{"formula": "IrS2", "sg": "P-1", "xc": "r2SCAN", "ΔHf [eV atom⁻¹]": -0.42, "experiment": "IrS2 (Pnma): formation enthalpy = -138 kJ/mol"}
{"formula": "TlAuTe2", "sg": "P4/mbm", "xc": "HSE06", "ΔHf [eV atom⁻¹]": -0.20}
{"formula": "CdInF₃", "sg": "P4/nmm", "xc": "r2SCAN+rVV10", "ΔHf [eV atom⁻¹]": -2.28}
{"formula": "BeCo₂O₄", "sg": "Pnma", "xc": "r2SCAN+U", "bulk modulus K [GPa]": 252}
{"formula": "BeTe", "sg": "F-43m", "case": "start: HSE06", "xc": "GW (G0W0@HSE06)", "theoretical energy gap [eV]": 3.31, "experiment": "band gap = 2.7 eV (zincblende)"}
{"formula": "InV2O5", "sg": "Cmcm", "case": "(023) surface", "xc": "r2SCAN", "E_surf [J/m^2]": 0.84}
{"formula": "IrSn₂Ge", "sg": "P2₁/c", "xc": "r2SCAN", "ΔHf [eV atom⁻¹]": -0.15}
{"formula": "MnTi2O4", "sg": "Pnnm", "xc": "r2SCAN", "G-modulus [GPa]": 56, "modulus of elasticity [GPa]": 151}
{"formula": "Sb3O4F7", "sg": "P21/m", "xc": "HSE06", "theoretical energy gap [eV]": 3.76}
{"formula": "Mo₉O₂₃F₈", "sg": "P1", "xc": "r2SCAN+U+rVV10", "ΔHf [eV atom⁻¹]": -2.02}
{"formula": "tricalcium phosphate (Ca₃(PO₄)₂)", "sg": "P1̄", "xc": "r2SCAN", "bulk modulus K [GPa]": 74, "experiment": "Ca3(PO4)2 (R-3m): bulk modulus = 100.2 GPa (powder, 300 K, synchrotron XRD in diamond-anvil cell to 40 GPa)"}
{"formula": "Ba₃SiTeSe₄", "sg": "I4/mcm", "xc": "r2SCAN", "mass density [g/cc]": 5.05, "energy above the lowest-energy combination of other phases [meV per atom]": 47, "cohesive energy per atom [eV atom⁻¹]": 4.33}
{"formula": "NaBiO3", "sg": "C2/m", "xc": "HSE06", "theoretical energy gap [eV]": 2.52, "experiment": "NaBiO3 (R-3): band gap = 2.62 eV"}
{"formula": "RhCuAl2", "sg": "Fm-3m", "case": "(110) surface", "xc": "r2SCAN", "workfunction [eV]": 4.80}
{"formula": "YCoAl", "sg": "Imma", "case": "(1 0 1)-oriented surface", "xc": "r2SCAN", "E_surf [J/m^2]": 1.34}
{"formula": "La3AlO6", "sg": "Pnma", "case": "(120) surface", "xc": "r2SCAN", "E_surf [J/m^2]": 1.01}
{"formula": "Ti₃CuAu₂", "sg": "P4/nmm", "case": "(0 0 1)-oriented surface", "xc": "r2SCAN", "workfunction [eV]": 4.69}
{"formula": "KHg2AlTe4", "sg": "I-42m", "xc": "r2SCAN+rVV10", "ΔHf [eV atom⁻¹]": -0.47}
{"formula": "CuHg₂Be₂GaTe₆", "sg": "P2₁", "case": "interstitial H atom (Hᵢ)", "xc": "r2SCAN+rVV10, against HSE06's band edges", "ionisation energy of the defect's deepest level with respect to the closer band edge [eV]": 0.37, "donor energy level below the bottom of the conduction band [eV]": 1.06, "acceptor CTL w.r.t. VBM [eV]": 0.37, "E_f(H_i⁺, EF = E_VBM) [eV]": 1.41}
{"formula": "Be2W3P4N12", "sg": "Cmcm", "xc": "r2SCAN+rVV10", "bulk modulus K [GPa]": 130}
{"formula": "MgB4", "sg": "Pnma", "xc": "r2SCAN", "weighted surface energy γ̄ (Wulff shape) [J/m^2]": 2.10, "Wulff area ratio A_{hkl}/A_total for the dominant form [%]": 32, "Wulff shape flatness": 1.26, "elongation of the Wulff polyhedron": 1, "equilibrium crystal shape (ECS) sphericity Ψ": 0.94, "formation energy of a 5-nanometer particle [eV atom⁻¹]": -0.026}
{"formula": "CdZnP₄", "sg": "C222₁", "xc": "G0W0@r2SCAN", "theoretical electronic energy gap Eg in the G0W0 approximation [eV]": 2.01}
{"formula": "Y₄ZrNi₂₅", "sg": "Cmmm", "xc": "r2SCAN", "maximum magnetic moment on an individual atom [μ_B]": 0.52, "Js [T]": 0.27, "absolute spin polarisation at the Fermi level [%]": 48, "energetic preference for ferromagnetism over the lowest-lying alternative ordering [meV per magnetic atom]": 8}
{"formula": "LaWCoNiSi₂", "sg": "P3m1", "xc": "PBEsol", "mass density [g/cc]": 8.59, "energy above the lowest-energy combination of other phases [meV per atom]": 109, "Fermi-level density of states [per eV per atom]": 0.44}